{"formula": "LiNi2O4", "sg": "Fd-3m", "case": "double counting: following, bands: r2scan, kelvin: 600, wavelength: 5000", "xc": "r2SCAN+DMFT at 600 K with no U on the anions", "paramagnet's gap in DMFT's optics [eV]": 0.0, "reflectance at 5000 nm by DMFT [%]": 88, "absorption coefficient at 5000 nm by DMFT [per μm]": 24.4, "weight of the conductivity under 0.5 eV by DMFT, as a share of the bands' [%]": 81, "solar absorptance of a flat surface by DMFT [%]": 66, "daylight transmittance of a metal's 10 nm film by DMFT [%]": 38}
{"formula": "LaY3Rh3PtSbTe3", "sg": "Amm2", "xc": "r2SCAN+rVV10", "magnetic moment [μB/atom]": 0.00}
{"formula": "TlCuZrSe3", "sg": "Cmcm", "case": "temperature: 300", "xc": "r2SCAN+rVV10", "lattice thermal conductivity along c at 300 K by the Boltzmann equation in r2SCAN [W/(m K)]": 1.43, "expt.": "thermal conductivity = 1.15 W/(m K) (295 K)"}
{"formula": "ScNb3O6", "sg": "R-3c", "xc": "r2SCANh", "theoretical band gap [eV]": 1.91}
{"formula": "Rb3KBi4O12", "sg": "P4/mmm", "xc": "DFT-r2SCAN", "shear modulus [GPa]": 81, "Young's modulus [GPa]": 193}
{"formula": "ScCuZnAsP", "sg": "P3m1", "xc": "DFT-HSE06", "theoretical band gap [eV]": 0.27}
{"formula": "InSn2Br5", "sg": "I4/mcm", "case": "(310) surface plane", "xc": "r2SCAN+rVV10", "surface energy [J/m2]": 0.25}
{"formula": "InAlF4", "sg": "Cc", "xc": "at 0 K, r2SCAN", "largest clamped Pockels coefficient r [pm/V]": 38.32, "largest clamped n³r over the permittivity along the field [pm/V]": 8.76, "clamped n³r in the best direction [pm/V]": 264.7}
{"formula": "LiPd3H4", "sg": "Pbam", "xc": "DFT-r2SCAN", "shear modulus [GPa]": 25, "Young's modulus [GPa]": 69}
{"formula": "Y2Th2N3", "sg": "R-3m", "case": "(01-15) surface plane", "xc": "DFT-r2SCAN", "work function [eV]": 2.51}
{"formula": "GaVO2(OH)2", "sg": "C2/m", "xc": "r2SCAN+rVV10", "density [g/cm³]": 4.35, "energy above competing phases [meV/atom]": 35, "cohesive energy [eV/atom]": 4.92}
{"formula": "Au3Sn2", "sg": "R-3m", "xc": "r2SCAN+rVV10", "volume [Å³/atom]": 21.9}
{"formula": "W2SiSe2S4", "sg": "P-3m1", "xc": "optB86b-vdW", "theoretical least direct gap [eV]": 1.64}
{"formula": "Bi2Se2S", "sg": "P-3m1", "xc": "DFT-r2SCAN", "formation energy [eV/atom]": -0.43}
{"formula": "Ca7YPd8", "sg": "Pmm2", "xc": "DFT-r2SCAN", "formation energy [eV/atom]": -0.71}
{"formula": "Cd2SeS", "sg": "Pmc21", "xc": "Boltzmann equation in r2SCAN", "share of the lattice thermal conductivity that is tunnelling between modes at 300 K by the Boltzmann equation in r2SCAN [%]": 1.00, "ratio of the best direction's lattice thermal conductivity to the worst's at 300 K by the Boltzmann equation in r2SCAN": 1.16, "lattice thermal conductivity in its worst direction at 300 K by the Boltzmann equation in r2SCAN [W/(m K)]": 6.91, "mean width of the phonons, as a share of their frequency, at 300 K by the Boltzmann equation in r2SCAN [%]": 2.20, "mean lattice thermal conductivity at 300 K by the Boltzmann equation in r2SCAN [W/(m K)]": 7.51, "mean lattice thermal conductivity in r2SCAN at 300 K in grains of 50 nm [W/(m K)]": 2.3}
{"formula": "BeAlCrSe4", "sg": "Imma", "case": "(103) surface plane", "xc": "DFT-r2SCAN", "remark": "may be polar", "surface energy [J/m2]": 0.62}
{"formula": "NaSr2Ge2", "sg": "P4/mbm", "xc": "DFT-r2SCAN", "bulk modulus [GPa]": 32}
{"formula": "TeSe2", "sg": "C2", "xc": "AMSET without the carriers' screening of phonons (r2SCAN's bands fitted to HSE06's, with spin-orbit coupling)", "Seebeck coefficient with 10¹⁹ electrons per cm³ at 600 K by AMSET [μV/K]": -251, "rate at which polar phonons scatter electrons in the pure crystal at 600 K [per ps]": 28.5, "share of polar phonons in the pure crystal's scattering of electrons at 600 K [%]": 60, "conductivity with 10¹⁹ electrons per cm³ at 600 K by AMSET [S/cm]": 198}
{"formula": "3R-AgAlO2", "case": "carriers: electrons", "xc": "a thermal average over PBEsol's bands (fitted to HSE06's)", "electrons' conductivity mass on HSE06's bands [mₑ]": 0.544}
{"formula": "Rb2KCd7TlIn3Sb13", "sg": "Cm", "case": "temperature: 300", "xc": "Boltzmann equation in r2SCAN+rVV10", "mean lattice thermal conductivity at 300 K by the Boltzmann equation in r2SCAN [W/(m K)]": 0.31, "lattice thermal conductivity in its worst direction at 300 K by the Boltzmann equation in r2SCAN [W/(m K)]": 0.30, "ratio of the best direction's lattice thermal conductivity to the worst's at 300 K by the Boltzmann equation in r2SCAN": 1.12, "mean width of the phonons, as a share of their frequency, in r2SCAN with dispersion forces at 300 K [%]": 6.5}
{"formula": "Hf4C3N", "sg": "Pm-3m", "xc": "DFT-r2SCAN", "volume [Å³/atom]": 12.3}
{"formula": "MgGa2GeN4", "sg": "I-42m", "case": "temperature: 300", "xc": "DFT-HSE06", "lattice thermal conductivity along c at 300 K by the Boltzmann equation in HSE06 [W/(m K)]": 91.96}
{"formula": "CuIn2AlO5", "sg": "P-6m2", "xc": "DFT-r2SCAN", "magnetic moment [μB/atom]": 0.00}